First-principles data

We ran PET-OMAD-S (machine-learned potential) on Na₂MgGeO₄ (space group C2/m) (+1.5% biaxial strain parallel to (001)) and found that its atomic volume is 10.6 Å^3/atom.
When TiWSi₄ (space group Amm2) is calculated with SevenNet-0 (machine-learned potential), the atomic volume is 14.1 Å^3/atom.
We ran DFT-PBE on antifluorite Mg2Sn (space group Fm-3m) and found that its atomic volume is 26.3 Å^3/atom. As measured, it has a volume of 25.73 Å³/atom (diffraction).
When A15 V₃Pt (space group Pm3̄n) is calculated with DFT-PBE, the atomic volume is 13.9 Å^3/atom. As measured, it has a volume of 13.89 Å³/atom (diffraction).
When FeMnPdNi (space group Pmmm) (+2% uniaxial strain along [010]) is calculated with DFT-PBE, the atomic volume is 13.2 Å^3/atom.
We ran DFT-PBE on Sn2Si3Ge5 (space group Imm2) and found that its atomic volume is 24.8 Å^3/atom.
We ran PET-OMat-S (machine-learned potential) on Ca₃P₂ (space group P3̄m1) (uniaxial [112̄0] strain of +1%) (remark: doubtful: it relaxed to a cell whose proportions differ from the given one's by over 8%) and found that its atomic volume is 26.7 Å^3/atom.
When CuI2 (space group P4/mmm) is calculated with GFN1-xTB (tight binding), the atomic volume is 37.1 Å^3/atom.
When RbMg₃NiF₉ (space group P6̄c2) is calculated with PBE+U, the atomic volume is 18.2 Å^3/atom.
We ran DFT-PBEsol on B20 CoSi (space group P213) and found that its atomic volume is 10.6 Å^3/atom.
When CaMn₅Ir₂ (space group Amm2) is calculated with DFT-PBE, the atomic volume is 15.9 Å^3/atom.
We ran CHGNet 0.3.0 (machine-learned potential) on matlockite-type BaFI (space group P4/nmm) and found that its atomic volume is 30.7 Å^3/atom. In experiments on BaFI (P4/nmm), the volume is 28.74 Å³/atom (diffraction).
We ran DFT-PBE on Eu₂STe (space group P4/mmm) (uniaxial [001] strain of -2%) and found that its atomic volume is 29.6 Å^3/atom.
We ran MACE-MPA-0 (machine-learned potential) on HfTaTiSi₆ (space group P2) and found that its atomic volume is 14.9 Å^3/atom.
We ran PET-OMAD-S (machine-learned potential) on Pt₁₀Tl₂AsP (space group Pmmm) (uniaxial [100] strain of -1.6%) and found that its atomic volume is 16.1 Å^3/atom.
We ran DFT-PBE on LaLuO₃ (space group P3m1) and found that its atomic volume is 14.9 Å^3/atom.
We ran DFT-PBEsol on CoSi₂ (space group P4/mmm) and found that its atomic volume is 12.3 Å^3/atom. Measurements on CoSi2 (Fm-3m) find a volume of 12.87 Å³/atom (diffraction).
We ran SevenNet-l3i5 (machine-learned potential) on CaRh₂O₄ (space group Fd3̄m) (uniaxial [111] strain of +4.5%) and found that its atomic volume is 13.1 Å^3/atom. Measurements on unstrained CaRh2O4 (Pnma) find a volume of 10.48 Å³/atom (diffraction).
We ran PET-OMAD-S (machine-learned potential) on Li₂AuAgSn₂ (space group P6̄m2) (-2% biaxial strain parallel to (0001)) and found that its atomic volume is 18.4 Å^3/atom.
When NaCo₄BiO₇ (space group Cmc2₁) is calculated with PBE+U, the atomic volume is 13.7 Å^3/atom.
We ran CHGNet 0.3.0 (machine-learned potential) on RuCoPtSi₆ (space group Imm2) (-1% biaxial strain parallel to (100)) (remark: doubtful: it relaxed to a cell whose proportions differ from the given one's by over 8%) and found that its atomic volume is 14.4 Å^3/atom.
We ran SevenNet-0 (machine-learned potential) on HfTiO₄ (space group P4/nbm) (-1.6% biaxial strain parallel to (001)) and found that its atomic volume is 10.3 Å^3/atom.
When Pd₂Si (space group Pnnm) is calculated with DFT-PBEsol, the atomic volume is 14.5 Å^3/atom. In the lab, Pd2Si (P-62m) shows a volume of 13.94 Å³/atom (diffraction).
We ran DFT-PBEsol on Li₂TaNbO₆ (space group R3) (+2.4% biaxial strain parallel to (0001)) and found that its atomic volume is 10.9 Å^3/atom.
We ran DFT-PBEsol on BaCrSTe (space group Pmm2) and found that its atomic volume is 27.8 Å^3/atom.
We ran DFT-PBE on Sr₂RuSnO₆ (space group I4/m) and found that its atomic volume is 13.2 Å^3/atom.
When CaBiI (space group Fmmm) (at a pressure of 6 GPa) is calculated with DFT-PBE, the atomic volume is 29.5 Å^3/atom.
We ran PBE+D3(BJ) on ScSb₃Se₃Te₃ (space group R3m) and found that its atomic volume is 28.0 Å^3/atom.
We ran PET-OMat-S (machine-learned potential) on Pd₄GeSi₃ (space group Pm) and found that its atomic volume is 15.5 Å^3/atom.
When Zn3HgS2Se2 (space group Pmm2) is calculated with DFT-PBE, the atomic volume is 23.4 Å^3/atom.
We ran MACE-MPA-0+D3(BJ) (machine-learned potential) on EuSrHfZrO₆ (space group F4̄3m) (at a pressure of 4 GPa) and found that its atomic volume is 13.9 Å^3/atom.
We ran MACE-MPA-0 (machine-learned potential) on SnSi₃C₄ (space group P4̄3m) and found that its atomic volume is 11.8 Å^3/atom.